DFT results

According to DFT (PBEsol), cubic PtZn2 (space group Fm-3m) has a D(E) averaged from about 0.4 eV below to about 0.4 eV above EF of 0.316 states/eV per atom. According to DFT (PBE), the (010) surface of Bi3SbSeTe5 (space group Cm) (6.5 Å film) has a separation of the closest pair of atoms of 2.562 angstrom. At the HSE06 hybrid DFT level, the (110) surface of TiSnS4 (space group Imma) (10.2 Å film) shows a calculated energy gap of 1.68 eV. According to DFT-LDA, a neutral Si vacancy (next to 2 Si and 2 Sn) in Si2GeSn (space group Pmm2) (under +2% of biaxial strain in the (001) plane ({001} on the underlying tetragonal axes), 32-atom cell, from the pure elements) has a defect formation energy of 2.26 eV. At the LDA+U level, monoclinic CrMoO12W2 (space group Cm) (remark: doubtful: it includes the strain energy of another functional's geometry) shows a formation energy referenced to the Pm phases of WMoO6 and WCrO6 of 3.945 meV atom⁻¹. At the PET-MAD-S 1.6 (machine-learned potential) level, rhombohedral Ge2SbV (space group R3m) shows a bulk modulus of 55 GPa. As measured, bulk Sb2SeTe2 (R-3m) has a band gap of 0.34 eV (296 K, optical transmission). According to HSE03, a sheet of tetradymite-type Sb2SeTe2 (space group R-3m) (2 layers) has a calculated direct gap Eg,dir of 0.590 eV. At the DFT (PBE) level, Mg2GeSiN4 (space group Pc) shows a mh* (harmonic average over directions) of 1.512 mₑ. According to DFT (PBE), a bismuth-on-silicon substitution (site 2 of 2) in hexagonal Pd2Si (11.1% Bi) has a D(E) averaged from about 0.4 eV below to about 0.4 eV above EF of 0.184 states/eV per atom. According to optB86b-vdW, a sheet of In6Ga2Se6TeS (remark: doubtful: it includes the strain energy of another functional's geometry) has an E_form of -0.41 eV per atom. At the DFT (PBEsol) level, the (11-20) face of rhombohedral CdHgSTe (space group R3m) (6.7 Å film) shows a calculated direct gap Eg,dir of 1.411 eV. According to r2SCAN+SOC, the (11-20) face of theta-NTa (space group P-6m2) (13.3 Å film) has a D(E) averaged from about 0.2 eV below to about 0.2 eV above EF of 0.340 states/eV per atom. According to DFT (PBEsol), the (11-20) surface of CdHgTe2 (space group R3m) (4.6 Å film) has a specific surface energy of 0.19 J m-2. According to DFT (PBE), fcc Pd has a D(E) averaged from about 0.2 eV below to about 0.2 eV above EF of 2.261 states/eV per atom and an avg. Fermi velocity vF of 2.750 10⁵ m/s. According to HSE06@PBE, a thin film exposing the (110) face of S4SnZr (about 8 Å thick ({100} on the underlying cubic axes), with Te for the outermost S) has a calculated energy gap of 1.08 eV. At the RPBE level, a sheet of AlNbN2Br2 (space group Pm) (2 layers) (remark: doubtful) shows an electron affinity (EA) of 4.44 eV. According to r2SCAN meta-GGA, rhombohedral InTl (space group R-3m) has a D(E) averaged from about 0.2 eV below to about 0.2 eV above EF of 0.459 states/eV per atom and an avg. Fermi velocity vF of 12.08 10⁵ m/s. According to PBE+D3(BJ), a nanosheet of monoclinic MoS4W (space group Cm) (2 layers) (remark: doubtful) has an electron affinity (EA) of 4.18 eV. As measured, O2Si (phase not stated) has a mean surface energy of 0.287 J/m² (surface free energy in vacuo). At the PET-OMAD-S (machine-learned potential) level, the (110) face of orthorhombic tridymite (O2Si) (space group C222_1) (13.2 Å film) shows a specific surface energy of 1.80 J m-2. At the DFT (PBE) level, the (11-20) face of hexagonal CoRh (space group P-6m2) (6.5 Å film) shows a D(E) averaged from about 0.2 eV below to about 0.2 eV above EF of 1.332 states/eV per atom, a near-EF spin polarization of -38.34 % and a largest local magnetic moment (spin contribution) of 2.071 Bohr magnetons. At the DFT (PBE) level, a molybdenum-on-niobium substitution in tetragonal F6KNb (space group P4_2/mcm) (1 in 4) shows a substitution energy of 4.03 eV. In the lab, Si0.5Ge0.5 (alloy, amorphous) shows an optical gap of 1.43 eV (film, hydrogenated a-Si,Ge:H, about 50 at.% Ge, magnetron sputtered, Tauc plot). At the HSE06 hybrid DFT level, rhombohedral GeSi (space group R-3m) shows a calculated largest gap near EF of 1.091 eV and a calculated HOMO-LUMO gap of 1.091 eV. At the DFT (PBEsol) level, the (11-20) face of rhombohedral AsCdGeP (space group R3m) (4.1 Å film) shows a mean distance to the closest neighbouring atom of 2.359 angstrom, a height difference between the highest and lowest nuclei in the film of 3.139 angstrom and a separation of the closest pair of atoms of 2.247 angstrom. According to revPBE+D3(BJ), monoclinic IInTe (space group P2_1/c) has a me* of 1.30 mₑ. According to DFT (PBEsol), monoclinic GeHf2N8Si2Sn (space group Pm) has an average distance d_avg from Sn to the 4 nearest atoms of 2.004 angstrom and an average distance d_avg from Hf to the 4 nearest atoms of 2.044 angstrom. At the LAK level, the (11-20) surface of CaZrO3 (space group P3m1) (7.1 Å film) (remark: doubtful: it includes the strain energy of another functional's geometry) shows a specific surface energy of 1.07 J m-2. At the r2SCAN+D3(BJ) level, the (11-20) surface of rhombohedral Al4C3 (space group R-3m) (8.3 Å film) (remark: doubtful: it includes the strain energy of another functional's geometry) shows a specific surface energy of 2.29 J m-2. According to DFT (PBEsol), P substituting for S in Hf2N2S (space group P63/mmc) (1 in 6) has a substitution energy of 2.57 eV. At the DFT (PBE) level, the (11-20) face of trigonal Ga2NP (space group P3m1) (3.6 Å film) shows a calculated energy gap of 2.28 eV. Experimentally, SrPd2P2 (I4/mmm) has a volume of 17.48 Å³/atom (diffraction). According to DFT (PBEsol), SrPd2P2 (space group I4/mmm) has an atomic volume of 17.2 Å^3/atom. At the DFT (PBE) level, the (010) face of monoclinic CuGaSSe (space group Cc) (11.7 Å film) shows an electron affinity (EA) of 4.22 eV. According to DFT (PBE), orthorhombic Mo2Nb (space group Fmmm) has a lattice parameter a of 3.201 angstrom, a unit-cell parameter b of 4.559 angstrom, a c of 13.54 angstrom, a ρ of 9.576 g/cc, a mean distance to the closest neighbouring atom of 2.730 angstrom and a separation of the closest pair of atoms of 2.702 angstrom.